Computed values

In experiments on Sc2O3 (Ia-3), the volume is 11.89 Å³/atom (296 K, diffraction). DFT-PBE predicts that rhombohedral Sc2O3 (R-3c) has a V/N of 11.9 Å³/atom.
DFT-PBEsol predicts that tetragonal Fe6PtCo (P4/mmm) (+1.5% biaxial strain in the (110) plane) has a lattice constant a of 4.039 Å, a cell length c of 5.845 Å, a density ρ of 10.27 g cm⁻³, an average nearest-neighbor distance of 2.470 Å, a smallest first-neighbour distance of cobalt of 2.446 Å and a maximum first-shell Co–neighbour separation r_max of 2.446 Å.
In the lab, HfSiO4 (zircon type (hafnon), I41/amd) at ambient pressure shows a density of 6.95 g/cm³ (synthetic). DFT (LDA) gives monoclinic HfSiO4 (C2) (at 3 GPa) a density ρ of 5.523 g cm⁻³, an average nearest-neighbor distance of 1.693 Å and an average distance from the Hf site to its 4 nearest neighbors of 1.987 Å.
DFT-PBEsol gives tetragonal SnSrTi2O6 (P4mm) (remark: doubtful) an electron band mass of 0.70 mₑ.
DFT-PBE gives monoclinic Sn2GeSi (Pm) a V/N of 28.8 Å³/atom.
DFT-PBEsol gives hexagonal Ag2In (P6_3/mmc) a heat of formation of -0.03 eV atom⁻¹.
PBE+U gives CsZnNiF6 (Imma) a calculated k-mesh bandgap (can be wider than the actual bandgap, values under 0.1 eV given as 0) of 1.44 eV.
DFT-PBE gives trigonal CdBeSeTe (P3m1) a V/N of 26.1 Å³/atom.
DFT-PBE gives In2GaN2Sb (P3m1) (remark: doubtful: it includes the strain energy of another functional's geometry) a heat of formation of 0.04 eV atom⁻¹.
Experimentally, PdCu3 (Fm-3m) has a Debye temperature of 323 K (calorimetric, disordered). PW91 gives L12 PdCu3 a Poisson's ratio from the Hill-averaged bulk and shear moduli of 0.360, a polycrystalline longitudinal elastic wave velocity v_l of 4.831 km/s, a polycrystalline transverse sound velocity of 2.260 km/s and a Debye temperature derived from elastic moduli of 324.2 K.
HSE06@PBE predicts that trigonal Mg3Zn3S5Te (P3m1) has a calculated band gap of 1.32 eV.
PET-OMAD-S (machine-learned potential) gives InBiGaAlSb4 (Aem2) a Γ-point frequency of the computational cell's topmost phonon branch of 286.2 cm^-1 and an energy relative to the ordered I-4 structure of -0.647 meV per atom.
SevenNet-0 (machine-learned potential) gives GaAlN2 (R3m) (+6.75% shear strain between [11-20] and [1-100]) a minimum optical phonon frequency ω_min at the Γ point (imaginary modes negative) of 174.6 cm^-1.
GFN1-xTB (tight binding) predicts that AlB3N4 (Imm2) (at 4 GPa) has a V/N of 9.6 Å³/atom.
WC gives orthorhombic Hf2VCN2 (Imm2) (-4.5% biaxial strain in the (010) plane, other dimensions held) (remark: not the ground state; doubtful) a N(E) within ~0.2 eV of E_F of 0.454 states/eV per atom.
DFT-PBEsol predicts that an atomically thin sheet of Pb2SSe (+1.5% biaxial strain in its plane) has a calculated direct band gap of 1.342 eV.
DFT-r2SCAN gives monoclinic Ge3SiO8 (P2) (-1% biaxial strain in the (001) plane) a maximum first-shell Ge–neighbour separation r_max of 1.941 Å and a strain component in the direction normal to (001) of 0.658 %.
DFT-PBEsol gives cubic MgSc2O4 (Fd-3m) a V/N of 11.8 Å³/atom.
Measurements on ZrO2 (P42/nmc) find a highest zone-centre phonon of 648 cm⁻¹ (tetragonal, powder, Raman spectroscopy). rigid-ion Morse (force field) gives ZrO2 (P42/nmc) (remark: doubtful: this method may have relaxed the cell to another structure than the given one; without LO-TO splitting) a highest Γ-point phonon frequency of 914 cm^-1.
DFT-PBEsol predicts that In3Cu5O4 (Cm) (-1% biaxial strain in the (010) plane) has a lattice constant a of 5.849 Å, a b lattice parameter of 6.254 Å, a cell length c of 10.14 Å, a density ρ of 6.503 g cm⁻³, an average nearest-neighbor distance of 1.914 Å and a smallest first-neighbour distance of oxygen of 1.779 Å.
In experiments on Si0.5Ge0.5 (alloy, amorphous), the optical gap is 1.43 eV (film, hydrogenated a-Si,Ge:H, about 50 at.% Ge, magnetron sputtered, Tauc plot). PBE0 predicts that orthorhombic SiGe (Ama2) has a calculated band gap of 1.72 eV.
PET-OMAD-S (machine-learned potential) gives Ga2PAs (F-43m) a heat of formation of -0.35 eV atom⁻¹.
DFT-PBE gives orthorhombic In3Al3P3Sb2As (Aem2) a V/N of 26.6 Å³/atom.
PET-OMAD-S (machine-learned potential) predicts that orthorhombic LiTaO3 (Cmcm) (-3% biaxial strain in the (100) plane, other dimensions held) has an E_strained − E_unstrained of 19.20 meV per atom and an average of the two in-plane principal stresses (tension taken as positive) of -8.065 GPa.
DFT-PBEsol predicts that orthorhombic Li2FeO3 (Cmc2_1) (-1% biaxial strain in the (100) plane) has a maximum first-shell Li–neighbour separation r_max of 2.000 Å and a strain component in the direction normal to (100) of 0.755 %.
PET-OMat-S (machine-learned potential) gives Ti2Ta2Si3Ge (Pmm2) a shear modulus (VRH average) of 57.60 GPa, a polycrystalline Young's modulus (Hill) of 152.2 GPa, a Poisson's ratio from the Hill-averaged bulk and shear moduli of 0.321, a polycrystalline longitudinal elastic wave velocity v_l of 5.213 km/s, a polycrystalline transverse sound velocity of 2.676 km/s and a Debye temperature derived from elastic moduli of 355.2 K.
DFT-PBEsol predicts that monoclinic Pd2Ni2GeSi3 (Pm) (+1% biaxial strain in the (001) plane, other dimensions held) has an average nearest-neighbor distance of 2.357 Å, a smallest first-neighbour distance of germanium of 2.343 Å and a maximum first-shell Ge–neighbour separation r_max of 2.542 Å.
Experiment gives NbC (Fm-3m) a shear modulus of 182 GPa, a Young's modulus of 580 GPa, a C11 of 620 GPa (rock salt, single crystal) and a C12 of 200 GPa (rock salt, single crystal). DFT (LDA) predicts that rock-salt NbC has a N(E) within ~0.2 eV of E_F of 0.357 states/eV per atom, a mean magnitude of the group velocity on the Fermi surface of 8.243 10⁵ m/s, a shear modulus (VRH average) of 228.8 GPa, a polycrystalline Young's modulus (Hill) of 559.9 GPa, an elastic tensor component C11 of 760.3 GPa and an elastic tensor component C12 of 126.0 GPa.
PBEsol+SOC predicts that an atomically thin sheet of InGaS2 (+1% biaxial strain in its plane) has a calculated band gap of 1.83 eV.
In experiments on unstrained BN (hexagonal, AA' stacking, P63/mmc), the highest zone-centre phonon is 1367 cm⁻¹ (infrared spectroscopy). GFN1-xTB (tight binding) predicts that orthorhombic BN (Fmm2) (+2.4% uniaxial strain along [100], other dimensions held) (remark: without LO-TO splitting) has a highest Γ-point phonon frequency of 1202 cm^-1.
Experimentally, unstrained LaLuO3 (perovskite, Pnma) has a static permittivity of 22 (single crystal). DFT-PBEsol predicts that LaLuO3 (P3m1) (+1.5% biaxial strain in the (0001) plane, other dimensions held) has a static dielectric constant κ of 23.8.
As measured, SrHfO3 (Pm-3m) has a = 4.08 Å (E2_1 (perovskite type), listed as cubic, diffraction). As measured, SrHfO3 (orthorhombic perovskite, Pnma) has a density of 7.6 g/cm³. DFT-PBEsol predicts that cubic SrHfO3 has a density ρ of 7.613 g cm⁻³, an average nearest-neighbor distance of 2.215 Å, a lattice constant a of 4.092 Å and an average distance from the Hf site to its 6 nearest neighbors of 2.046 Å.